compound  space group  system  functional  remark  result  measured
ordered Sn1.5Si1.5N4  No. 166  -  GGA-PBEsol  -  bulk modulus B0 226 GPa  -
AsBi2Ga4Sb  No. 82  -  GGA-PBEsol  -  lowest zone-center optical phonon frequency (negative if imaginary) 39.82 1/cm  -
ordered Ga0.5Al0.5N  No. 160  -1% strain applied along the [11-20] axis  PBEsol on HSE06 bands + spin-orbit coupling  doubtful: the differences between the cells may be largely numerical noise or rounding  isotropically averaged electron mobility μe at room temperature 1430 cm² V⁻¹ s⁻¹; μe along the stress axis at room temperature 1446 cm² V⁻¹ s⁻¹  Ga0.5Al0.5N (alloy, P63mc): electron mobility = 33.6 cm²/(V s) (film, doped, 1.4e+18 carriers per cm³, 295 K, Hall mobility, van der Pauw Hall effect)
LaNi2Sc  No. 38  -  MACE-MPA-0 (machine-learned potential)  -  lowest zone-center optical phonon frequency (negative if imaginary) 85.56 1/cm  -
L12 TiCo3  Pm-3m  -  rSCAN  doubtful  magnetic moment 0.7 Bohr magnetons per atom  -
TaNbVN3  P-6  -  r²SCAN+SOC  -  volume per atom 11 Å³ per atom  -
In5GaP5As  Pmm2  on the lattice of In5GaP5Sb  HSE  -  calculated lowest direct bandgap 0.995 eV  -
Ta3MoSi2  Cmmm  -  r²SCAN  -  volume per atom 16 Å³ per atom  -
FeMnSnV  No. 216  -  GGA-PBEsol  without LO-TO splitting  highest phonon wavenumber at q = 0 (without LO–TO splitting) 289 1/cm  -
MgO5TiZr  No. 36  at 4 gigapascals  PET-OMat-S+D3(BJ) (machine-learned potential)  -  volume per atom 12 Å³ per atom  -
Al2Fe3Mo  No. 156  -  GGA-PBEsol  -  calculated E_gap 0.0 eV  -
CLaSn  No. 129  -  GGA-PBEsol  -  (ρλ)_c 26.70 10⁻¹⁶ Ω m²  -
BrDyS  No. 59  -  DFT-LDA  -  calculated E_gap 0.0 eV  -
Ba2BiLaO6  No. 148  -  TM  -  conduction-band effective mass 0.53 mₑ  -
S3Se2TeTi3  No. 146  -  rVV10  without LO-TO splitting  highest phonon wavenumber at q = 0 (without LO–TO splitting) 339 1/cm  -
GeMo2SiTi2  No. 99  -  MACE-MPA-0 (machine-learned potential)  without LO-TO splitting  highest phonon wavenumber at q = 0 (without LO–TO splitting) 326 1/cm  -
Al2Y  No. 191  -2% biaxial strain parallel to (0001)  MS-B86bl  -  volume per atom 21 Å³ per atom  -
GeHgSr2  No. 225  -  MVS  -  calculated lowest direct bandgap 0.450 eV  -
AlAs3In3Sb  No. 160  -  r²SCAN  -  lowest zone-center optical phonon frequency (negative if imaginary) 36.52 1/cm  -
δ-Al3Ni2  -  -2% strain applied along the [11-20] axis  r²SCAN  -  density of states within about 0.2 eV of the Fermi energy 0.234 states/eV per atom; E_strain 3.971 meV per atom; axial stress under uniaxial loading (tensile positive) -4.743 GPa  -
F6LiNaSn  No. 149  using the NaLiTiF6 cell parameters  DD-r²SCANH  -  calculated E_gap 11.9 eV  -
NiSn2  R-3m  on the lattice of AuSn2  r²SCAN-L  -  density of states within about 0.2 eV of the Fermi energy 0.572 states/eV per atom  -
Cl4OW  No. 79  -  r²SCAN+rVV10  -  volume per atom 23 Å³ per atom  volume = 23.94 Å³/atom (diffraction)
B2LaRu3  No. 191  -  GGA-PBEsol  -  density of states within about 0.2 eV of the Fermi energy 0.659 states/eV per atom; free-carrier plasma energy averaged over all directions 4.550 eV; intraband plasma energy for polarisation parallel to the basal plane 4.191 eV; intraband plasma frequency ωp (E ∥ c) 5.196 eV; product of resistivity and electron mean free path, averaged over directions 10.58 10⁻¹⁶ Ω m²; ρ0λ within the basal plane 11.80 10⁻¹⁶ Ω m²  -
Zr2NiSb  Amm2  -  HSE  -  calculated E_gap 0.0 eV  -
MoRe2Ti  No. 225  -  r²SCAN  -  ΔEf -0.3 eV per atom  -
AlIn2Ir3  No. 123  +3.6% biaxial strain parallel to (001)  GGA-PBEsol  without LO-TO splitting  highest phonon wavenumber at q = 0 (without LO–TO splitting) 344 1/cm  -
InSc2Zn  No. 123  -  GGA-PBEsol  -  density of states within about 0.2 eV of the Fermi energy 0.751 states/eV per atom; mean magnitude of the group velocity on the Fermi surface 2.767 10⁵ m/s; VRH shear modulus G 42.02 GPa; VRH-averaged elastic modulus E 107.1 GPa; elastic stiffness constant C11 105.2 GPa; elastic stiffness constant C12 64.09 GPa  -
Be3CdS3Se  No. 25  -  GGA-PBEsol  without LO-TO splitting  highest phonon wavenumber at q = 0 (without LO–TO splitting) 610 1/cm  -
Co3RuSr8  No. 221  using the Sr8RuIr3 cell parameters  r²SCAN  -  density of states within about 0.4 eV of the Fermi energy 1.047 states/eV per atom; spin polarization near EF -55.55 %; largest local spin magnetic moment μ_spin 1.812 μB  -
CaCu2Ti  No. 123  -  GGA-PBEsol  -  ΔEf 0.0 eV per atom  -
Br7IMg2Ta2  No. 8  -  HSE06+D3(BJ)  -  ΔEf -1.1 eV per atom  -